rVV10 gives TaMoS3Te [No. 156] (biaxial ε∥ = -1%, (0001) plane) (remark: without LO-TO splitting) a highest-frequency Γ mode without LO–TO splitting of 420 cm⁻¹.
SevenNet-l3i5 (machine-learned potential) predicts that LaHg3Al [I4mm] (+0.5% biaxial strain in the (001) plane) has an atomic volume of 25.2 A^3/atom.
HSE12s predicts that Mg5Y [No. 65] ([001]–[100] shear strain: +3.6%) has a wavenumber of the lowest-lying optical phonon at the Brillouin zone centre (negative if imaginary) of 135.3 cm⁻¹.
r2SCAN predicts that Sr4CoCuAg2N2 [I4/mmm] has a formation energy of -0.40 eV per atom.
PBEsol gives InGa4P2As3 [R3m] (+2.4% biaxial strain in the (0001) plane, other dimensions held) a strain energy per atom of 13.42 meV/atom and an average in-plane stress (σxx + σyy)/2 (tensile > 0) of 3.733 GPa.
r2SCAN+D3(BJ) predicts that boron phosphide [No. 166] has an atomic volume of 11.5 A^3/atom. Measurements on BP (F-43m) find a volume of 11.77 Å³/atom (diffraction).
HSE06 gives aluminum vanadate [No. 12] an atomic volume of 10.9 A^3/atom.
r2SCAN gives Cs5CuSb2 [No. 166] a formation energy of -0.49 eV per atom.